Computed values

As measured, unstrained Mo4GaSe8 (F-43m) has a volume of 20.20 Å³/atom (65 K, diffraction). Within PBEsol, lacunar spinel Mo$_4$GaSe$_8$ (-0.5% biaxial strain parallel to (111)) is found to have a mean atomic volume of 19.9 Å^3/atom.
wurtzite GeC in P63mc (at 3 GPa) was studied in GFN1-xTB (tight binding), where its mean atomic volume equals 12.2 Å^3/atom.
Within r²SCAN, 2H-SiGe is found to have a mean atomic volume of 21.3 Å^3/atom.
orthorhombic Tl$_4$MnInF$_9$ (thallium manganese indium fluoride) in Pmc2$_1$, No. 26 was studied in PBE+U, where its mean atomic volume equals 18.5 Å^3/atom.
When unstrained CuWO4 (P-1) is measured, the volume is 11.10 Å³/atom (diffraction). CuWO4 in P-1 (+1% uniaxial strain along [010]) was studied in MACE-MPA-0 (machine-learned potential), where its mean atomic volume equals 11.9 Å^3/atom.
monoclinic SnSi$_5$Ge$_6$ in Cm, No. 8 was studied in vdW-DF-cx, where its mean atomic volume equals 22.8 Å^3/atom.
Within PBE, CaSnZr2O6 in P4/mmm is found to have a mean atomic volume of 14.4 Å^3/atom.
Within PBE, MoAlN2 in P4/mmm is found to have a mean atomic volume of 9.7 Å^3/atom.